Simulation summary

According to r2SCAN0, CsLiSiF6 in P3m1 has a calculated band gap of 10.89 eV.
According to HSE06, GeH3I in Cmc21 has a calculated band gap of 4.46 eV.
At the r2SCAN+U level, PbMnO3 in Pnma shows a net magnetic moment of 0.00 μB/atom.
According to r²SCAN, MgHfFe3Ge in P-3m1 has a formation energy of -0.22 eV/atom.
At the HSEsol level, vacancy-ordered double perovskite Rb2PtI6 shows a calculated least direct gap of 1.14 eV, a density of 5.34 g/cm³ and an energy above competing phases of -46 meV/atom. In the lab, it shows an optical gap of 1.33 eV (powder).
According to an optimally tuned hybrid with spin-orbit coupling, WSe2 in P-6m2 has a calculated band gap of 1.42 eV. Measurements on WSe2 (P-6m2) find an optical gap of 1.66 eV (film, 1 layer, 300 K, micro-photoluminescence).
At the a learned potential, quasi-harmonic to first order, on a structure that the potential relaxed and DFT didn't level, CaCo2O4 in Pmmn shows a mean linear thermal expansion at 300 K by a learned potential of 6.1 10⁻⁶/K, a mean linear thermal expansion from 300 to 1000 K by a learned potential of 7.8 10⁻⁶/K, a mean Grüneisen parameter at 300 K by a learned potential of 1.07, a thermal pressure coefficient at 300 K by a learned potential of 2.92 MPa/K, a thermal expansion along a at 300 K by a learned potential of 4.9 10⁻⁶/K and a thermal expansion along b at 300 K by a learned potential of 8.3 10⁻⁶/K.
At the r²SCAN level, CsOH·2H2O in I4mm shows a net magnetic moment of 0.00 μB/atom.
At the r2SCAN+U level, Li2FeF6 in P42/mnm shows an energy to give off F2 of 0.66 eV per molecule and a mass that the first step gives off as F2 of 10.3 %.
At the r²SCAN level, Sr2CoGaO5 in Cc shows a largest atomic moment of 2.72 μB, a magnetisation of 0.00 T and a lead of parallel spins over the best other order of -92 meV per magnetic atom.
According to r2SCAN+rVV10, CuCl in P-43m has a density of 4.46 g/cm³ and a cohesive energy of 3.27 eV/atom. Measurements on CuCl (F-43m) find a cohesive energy of 3.16 eV per atom (heats of formation). Measurements on CuCl (cubic, F-43m) find a density of 4.14 g/cm³ (298 K).
According to r²SCAN, CrB2 in R-3m (no spin) has a calculated band gap of 0.00 eV. Experiment gives CrB2 (P6/mmm) a band gap of 0 eV (a metal, no gap).
At the HSE06 level, LiInSi2O6 in C2/c shows a calculated least direct gap of 5.84 eV.
At the r2SCAN+rVV10 level, alpha-TeI shows a formation energy of -0.08 eV/atom. In the lab, it shows a formation enthalpy of -7.91 kJ/mol (α, 298.15 K, e.m.f.).
According to r²SCAN, ScCuGe in F-43m (no spin) has a bulk modulus of 107 GPa.
According to r2SCANh, Li5Cu3S4 in Pm has a volume of 13.8 Å³/atom.
At the r2SCAN+rVV10 level, Cs2SbBr5 in I4mm shows a volume of 39.1 Å³/atom.
At the r²SCAN level, β-Lu2Si2O7 shows a bulk modulus of 160 GPa.
According to r²SCAN, HfO in P-62m has a net magnetic moment of 0.00 μB/atom.
At the r²SCAN level, Cs3Mn2AuO4 in Pmna shows a density of 4.27 g/cm³, an energy above competing phases of 155 meV/atom and a cohesive energy of 3.81 eV/atom.
At the PBE level, L10 CoNi shows a volume of 10.9 Å³/atom.
According to r²SCAN, AgBi2 in I4/mcm has a net magnetic moment of 0.00 μB/atom.
At the r²SCAN level, RuRh2PtAl4 in P4/mmm shows a net magnetic moment of 0.00 μB/atom.
According to r²SCAN, high-temperature monoclinic BiPO4 has a net magnetic moment of 0.00 μB/atom.
According to r²SCAN, CePt4Al4 in I4/mmm has a volume of 17.2 Å³/atom.
At the r²SCAN level, Rb3AuC4 in I4/mmm shows a net magnetic moment of 0.00 μB/atom.
According to QSGW with the vertex, NaCaP in F-43m has a band gap by QSGW with the vertex of 3.09 eV and a least direct gap by QSGW with the vertex of 3.19 eV.
At the r²SCAN level, Pd2PbSn3 in Fmm2 shows a calculated band gap of 0.00 eV.
At the r2SCANh level, KNO in P-1 shows a formation energy of -0.83 eV/atom.
According to LAK, LiCaP in Pnma has a density of 2.27 g/cm³ and an energy above competing phases of -67 meV/atom.
At the PBE level, PrRu3Si2 in P6/mmm shows a volume of 16.7 Å³/atom.
According to r²SCAN, CuMg2Ni3O6 in Cm has a calculated band gap of 0.00 eV.